Simulation summary

monoclinic Ta2SrS4O2 (No. 5) by rMS-RPBEl → E_f -1.67 eV/atom
Na2Li2TiO4 (C2/m) by r2SCAN+D3(BJ)-ATM (remark: doubtful) → direction-averaged hole mass mh (harmonic mean) 1.327 mₑ
trigonal Al2ScSi2 (No. 164) by r2SCAN-L → volume per atom 18.3 Å³/atom
rhombohedral Zn4CdSe5 (No. 160) by TPSSh → calculated lowest direct band-gap energy E_dir 1.726 eV; vs observed: Cd0.2Zn0.8Se (alloy, zincblende, F-43m): band gap 2.37 eV (film, 300 K, spectroscopic ellipsometry)
NiAs-type CuSn by r2SCAN+rVV10 → density of electronic states g(E) within roughly 0.2 eV on either side of the Fermi level 0.291 states/eV per atom, mean Fermi velocity ⟨vF⟩ 11.86 10⁵ m/s
trigonal Nb3TiC2P2 (No. 156) by BEEF-vdW → calculated energy band gap 0.00 eV
BaRaZrSnO6 (F-43m) by PET-MAD-S 1.6 (machine-learned potential) → VRH shear modulus G 93.65 GPa, Young's modulus E in the Hill approximation 231.2 GPa, max. Γ phonon freq. (computed cell) 728.7 cm^-1, formation energy referenced to the Fm-3m phases of Ra2ZrSnO6 and Ba2ZrSnO6 -12.35 meV per atom, Poisson's ratio (Hill) 0.234, polycrystalline longitudinal sound velocity 5.991 km s⁻¹
orthorhombic Au2TiSc (No. 51) by DFT (PBEsol) → volume per atom 17.7 Å³/atom
tetragonal MgLuNO (No. 123), +2% isotropic strain within the (110) plane by rev-vdW-DF2 → energy relative to the unstrained structure 10.65 meV per atom, average in-plane normal stress (+ tensile, − compressive) 6.724 GPa
rhombohedral AgYOTe (No. 166) by hybrid DFT (HSE06) → softest optical mode frequency at q = 0 (negative if unstable) 71.56 cm^-1
tetragonal PbRaLi2Se4 (No. 121), at the lattice parameters of Li2RaGeSe4 by HISS → calculated energy band gap 2.05 eV
cubic WMo3O8 (No. 221) by HISS → Debye temperature ΘD from the average sound velocity 738.0 K
Ta2W2S7Se (P3m1) by rVV10 → density of electronic states g(E) within roughly 0.4 eV on either side of the Fermi level 0.354 states/eV per atom, VRH shear modulus G 30.46 GPa, Young's modulus E in the Hill approximation 77.46 GPa, second-order elastic constant C11 196.2 GPa, second-order elastic constant C12 58.26 GPa, second-order elastic constant C13 11.16 GPa
VN (P-62m), on the lattice of TiN by DFT (r2SCAN) → average distance from each atom to its closest neighbor 1.986 Å, average distance from the V site to its first coordination shell 2.083 Å
orthorhombic Al5N2P3 (No. 44) by DFT (r2SCAN) → a-axis lattice constant 3.543 Å, unit cell dimension b 17.83 Å, unit-cell edge length c 4.989 Å, crystallographic density Dx 2.695 g cm⁻³, average distance from each atom to its closest neighbor 2.056 Å, average distance between P and its 4 nearest neighbours 2.328 Å
tetragonal Ga2CuAsS2 (No. 119), +2% strain along the [100] axis, no transverse cell relaxation by hybrid DFT (HSE06) (remark: without LO-TO splitting) → ω_max(Γ) 343 cm^-1
monoclinic Cu2Ba2STeSe (No. 8) by PET-OMAD-S (machine-learned potential) → E_f -1.15 eV/atom
monoclinic TaBiSrBaO6 (No. 8) by r2SCAN+rVV10 → E_f -2.82 eV/atom
Sc2In3Ga3N8 (P3m1) by hybrid DFT (HSE06) → calculated lowest direct band-gap energy E_dir 1.581 eV
tetragonal Cd5S3Te2 (No. 119) by revTPSS → direction-averaged hole mass mh (harmonic mean) 0.240 mₑ
δ-WC by WC → density of electronic states g(E) within roughly 0.2 eV on either side of the Fermi level 0.149 states/eV per atom
tetragonal Pb5SSe3Te (No. 107), -2.25% strain along the [001] axis, no transverse cell relaxation by DFT (LDA) → energy relative to the unstrained structure 6.301 meV per atom, axial stress under uniaxial loading (tensile positive) -3.451 GPa
tetragonal GaAuBe2Se4 (No. 121) by hybrid DFT (HSE06) → calculated energy band gap 2.12 eV
CaAuGaAl2 (I4mm) by vdW-DF → E_f -0.59 eV/atom
trigonal GeSi10C (No. 156), -2% isotropic strain within the (0001) plane by DFT (r2SCAN) → (0001) out-of-plane strain 0.813 %
cubic PtScP (No. 216) by MACE-MPA-0 (machine-learned potential) (remark: without LO-TO splitting) → ω_max(Γ) 246 cm^-1
chalcopyrite InAgTe2, +2.25% strain along the [110] axis, no transverse cell relaxation by DFT (PBEsol) (remark: without LO-TO splitting) → ω_max(Γ) 158 cm^-1; vs observed: unstrained InAgTe2 (I-42d): highest zone-centre phonon 168 cm⁻¹ (far-infrared reflectivity)
monoclinic ZnBeS2 (No. 8) by HLE17 → direction-averaged hole mass mh (harmonic mean) 0.612 mₑ
Pt2CuAl3 (P-3m1) by DFT (PBEsol) (remark: without LO-TO splitting) → ω_max(Γ) 303 cm^-1
tetragonal TlMgRbF4 (No. 107), -1.2% isotropic strain within the (001) plane by DFT (r2SCAN) → static dielectric constant ε0 12.8
orthorhombic SiSn (No. 53) by PET-OMAD-S (machine-learned potential) → volume per atom 26.2 Å³/atom
In2Te (Cmcm) by DFT (r2SCAN) → a-axis lattice constant 4.398 Å, unit cell dimension b 13.14 Å, unit-cell edge length c 6.374 Å, crystallographic density Dx 6.441 g cm⁻³, average distance from each atom to its closest neighbor 3.076 Å; vs observed: In2Te (phase not stated): density 6.47 g/cm³